Computed values

## Si2PN in P2/m, No. 10
DFT (r2SCAN) results
mean atomic volume: 16 Å^3/atom

## YbBr2 in Pbca
DFT (PBEsol) results
mean atomic volume: 28 Å^3/atom
observed: YbBr2 (Pnnm): volume = 33.46 Å³/atom (diffraction)

## BaCaBiBr in R-3m, No. 166
r2SCAN+rVV10 results
mean atomic volume: 39 Å^3/atom

## BeNa2SiSe4 in I-4, No. 82
hybrid DFT (HSE06) results
mean atomic volume: 24 Å^3/atom

## VCr2C2 in Cmc21, No. 36
DFT (PBEsol) results
mean atomic volume: 9 Å^3/atom
observed: VCr2C2 (Cmcm): volume = 9.27 Å³/atom (diffraction)

## Y3Ni2Ag3 in P-62m, No. 189
DFT (r2SCAN) results
mean atomic volume: 20 Å^3/atom

## CoOsF6 in R-3, No. 148
DFT (PBEsol) results
mean atomic volume: 13 Å^3/atom

## Co2NiPd in Pmm2, No. 25
PET-OMat-S (machine-learned potential) results
mean atomic volume: 12 Å^3/atom

## Co6BGe2 in P-62m, No. 189
DFT (PBEsol) results
mean atomic volume: 10 Å^3/atom

## VTl2F4 in I4/mmm, No. 139
DFT (PBEsol) results
mean atomic volume: 17 Å^3/atom

## Ta2Nb9 in C2/m, No. 12
DFT (LDA) results
mean atomic volume: 17 Å^3/atom

## rutile RuO2
MACE-MPA-0 (machine-learned potential) results
mean atomic volume: 11 Å^3/atom
observed: volume = 10.45 Å³/atom (diffraction)

## Sc4P2SbAsO16 in Immm, No. 71
DFT (r2SCAN) results
mean atomic volume: 10 Å^3/atom

## Mn4Al3GaGe4 in I4mm, No. 107
SOGGA results
mean atomic volume: 14 Å^3/atom

## ZrSnO4 in I-4m2, No. 119
DFT (PBEsol) results
mean atomic volume: 14 Å^3/atom

## Hf2Zr2SiC2 in Cmcm, No. 63
DFT (r2SCAN) results
mean atomic volume: 16 Å^3/atom